Simulation summary

[r2SCAN] Zr5SnGe2 in Fmmm, Zn substituting for Sn, 1 in 4: lattice constant a = 10.18 Å, lattice constant b = 10.18 Å, lattice constant c = 12.71 Å, mean distance from the doped site to its 10 nearest neighbours = 2.989 Å, change in volume per atom = -0.943 %
[PBEsol] MgLa2Zn4Si3 in C222 (remark: doubtful: the k-mesh, or the interpolation on it, may be too coarse): lattice constant a = 5.922 Å, lattice constant b = 5.930 Å
[r2SCAN] Hf4ZnC2Sb in P-6m2: lattice constant a = 3.324 Å, lattice constant c = 13.98 Å
[r2SCAN] Fe3PtPdNi11 in Pmm2, point defect Ru_Fe (site 1 of 3), on 1 of 6 sublattice sites: lattice constant a = 3.588 Å, lattice constant b = 7.147 Å, lattice constant c = 7.190 Å, mean distance from the doped site to its 12 nearest neighbours = 2.565 Å, change in volume per atom = 0.830 %
[r2SCAN] Ru2CoCu4Al in R3m, Pd substituting for Ru (next to 3 Al, 1 Co, 7 Cu and 3 Ru), 1 in 8: lattice constant a = 4.119 Å, lattice constant c = 20.31 Å, mean distance from the doped site to its 14 nearest neighbours = 2.717 Å, change in volume per atom = 0.384 %
[r2SCAN] CuGe2P3 in Cc, point defect B_Ge (site 1 of 2), on 1 of 12 sublattice sites: lattice constant a = 6.492 Å, lattice constant b = 11.22 Å, lattice constant c = 6.485 Å, mean distance from the doped site to its 4 nearest neighbours = 2.044 Å, change in volume per atom = -2.958 %
[HSE06] Li4OBr2 in I4/mmm: lattice constant a = 3.900 Å, lattice constant c = 13.84 Å, density = 3.212 g/cm³, mean distance to the nearest neighbour = 2.151 Å, shortest distance between two atoms = 1.875 Å
[PBEsol] Eu2H3Cl in P-3m1: lattice constant a = 3.938 Å, lattice constant c = 6.554 Å
[r2SCAN+rVV10] Sn2As2Te5 in P-3m1, point defect I_Te (next to 3 As), on 1 of 20 sublattice sites: lattice constant a = 4.248 Å, lattice constant c = 17.26 Å, mean distance from the doped site to its 3 nearest neighbours = 3.143 Å, change in volume per atom = 0.957 %
[r2SCAN] Nb2CoAl3 in P63/mmc: lattice constant a = 5.119 Å, lattice constant c = 7.751 Å, density = 6.149 g/cm³, mean distance to the nearest neighbour = 2.557 Å, mean distance from Co to its 6 nearest neighbours = 2.436 Å
[r2SCAN] Ca2La2Ir in P2/m, point defect Ag_Ir, on 1 of 6 sublattice sites: lattice constant a = 5.663 Å, lattice constant b = 5.660 Å, lattice constant c = 5.912 Å, mean distance from the doped site to its 6 nearest neighbours = 3.016 Å, change in volume per atom = 2.317 %
[r2SCAN] Hf4RhCu in P4/mmm, point defect Ag_Cu, on 1 of 4 sublattice sites: lattice constant a = 3.220 Å, lattice constant c = 10.93 Å, mean distance from the doped site to its 8 nearest neighbours = 2.910 Å, change in volume per atom = 1.341 %
[r2SCAN] FeB-type YCu in Pnma: lattice constant a = 7.189 Å, lattice constant b = 4.485 Å, lattice constant c = 5.330 Å [experiment: a = 7.094 Å (neutron diffraction, on the paper's own axes)]
[r2SCAN] BaLa3Ag4 in P4/mmm: lattice constant a = 5.499 Å, lattice constant c = 7.690 Å
[r2SCAN+D3(BJ)] 1T-PdS2 in P-3m1: lattice constant a = 3.555 Å, lattice constant c = 4.773 Å, density = 5.420 g/cm³, mean distance to the nearest neighbour = 2.392 Å, mean distance from S to its 3 nearest neighbours = 2.392 Å [experiment: PdS2 (Pbca): density 4.75 g/cm³]
[r2SCAN] Y5Ge3 in P63/mcm, point defect As_Ge, on 1 of 12 sublattice sites: lattice constant a = 8.497 Å, lattice constant c = 6.416 Å, mean distance from the doped site to its 11 nearest neighbours = 3.236 Å, change in volume per atom = -0.391 %
[HSE06] RbTlO in C2/m: lattice constant a = 13.65 Å, lattice constant b = 3.706 Å, lattice constant c = 6.480 Å, density = 6.467 g/cm³, mean distance to the nearest neighbour = 2.486 Å, β of the conventional cell = 106.7 ° [experiment: a = 13.42, b = 3.676, c = 6.366 Å (on the paper's own axes)]
[r2SCAN] NiAl8 in I4/mmm, point defect Ga_Al (next to 11 Al and 1 Ni), on 1 of 24 sublattice sites: lattice constant a = 8.326 Å, lattice constant c = 3.904 Å, mean distance from the doped site to its 12 nearest neighbours = 2.808 Å, change in volume per atom = 0.203 %
[r2SCAN] NiAs-type PtSn in P63/mmc, Ti substituting for Pt, 1 in 16: lattice constant a = 4.148 Å, lattice constant c = 5.491 Å, mean distance from the doped site to its 8 nearest neighbours = 2.783 Å, change in volume per atom = 0.816 %
[r2SCAN] Mg9Si5 in P63/m, Mn substituting for Mg (4-fold site), 1 in 18: lattice constant a = 7.109 Å, lattice constant c = 12.23 Å, mean distance from the doped site to its 4 nearest neighbours = 2.636 Å, change in volume per atom = -1.260 %
[r2SCAN] Y3In3ZrTe8 in R-3m: lattice constant a = 8.667 Å, lattice constant c = 24.14 Å
[r2SCAN+D3(BJ)] ordered GaTe0.25S0.75 in Cm, point defect Bi_Te, on 1 of 4 sublattice sites: lattice constant a = 16.52 Å, lattice constant b = 3.646 Å, lattice constant c = 6.462 Å, mean distance from the doped site to its 3 nearest neighbours = 2.718 Å, change in volume per atom = 0.261 %
[r2SCAN] hexagonal bismuth orthophosphate in P3121, point defect Si_P, on 1 of 6 sublattice sites: lattice constant a = 6.987 Å, lattice constant c = 6.511 Å, mean distance from the doped site to its 4 nearest neighbours = 1.631 Å, change in volume per atom = 0.056 %
[HSE06] ordered Cd0.25Zn0.75S0.75Te0.25 in Cm: lattice constant a = 15.05 Å, lattice constant b = 4.010 Å, lattice constant c = 6.996 Å, density = 4.720 g/cm³, mean distance to the nearest neighbour = 2.436 Å, β of the conventional cell = 117.5 °
[r2SCAN+rVV10] ordered TaMoSe2.5Te1.5 in P1: lattice constant a = 3.475 Å, lattice constant b = 6.021 Å, lattice constant c = 13.86 Å
[r2SCAN] Zr5Te6 in P-3m1, point defect Na_Zr (site 1 of 4), on 1 of 15 sublattice sites: lattice constant a = 12.11 Å, lattice constant c = 6.946 Å, mean distance from the doped site to its 6 nearest neighbours = 3.046 Å, change in volume per atom = 1.992 %
[r2SCAN] Mn2Ga in I4/mmm: lattice constant a = 2.792 Å, density = 8.724 g/cm³, mean distance to the nearest neighbour = 2.406 Å, mean distance from Mn to its 8 nearest neighbours = 2.432 Å
[r2SCAN] ZrCu2Si2 in I4/mmm: lattice constant a = 3.747 Å, lattice constant c = 10.15 Å, density = 6.397 g/cm³, mean distance to the nearest neighbour = 2.424 Å, shortest distance between two atoms = 2.282 Å
[r2SCAN] Ru5Rh4Pt in Pm: lattice constant a = 2.707 Å, lattice constant b = 4.304 Å, lattice constant c = 11.90 Å
[r2SCAN] HfGaAl2 in Fmmm: lattice constant a = 5.486 Å, lattice constant b = 5.491 Å, lattice constant c = 9.010 Å, density = 7.396 g/cm³, mean distance to the nearest neighbour = 2.743 Å, mean distance from Al to its 12 nearest neighbours = 2.897 Å
[r2SCAN] SnGe2Si9 in Cm, point defect In_Sn, on 1 of 4 sublattice sites: lattice constant a = 17.29 Å, lattice constant b = 3.904 Å, lattice constant c = 7.885 Å, mean distance from the doped site to its 4 nearest neighbours = 2.546 Å, change in volume per atom = -0.082 %
[r2SCAN] TaCrN in P31m: lattice constant a = 5.066 Å, lattice constant c = 4.637 Å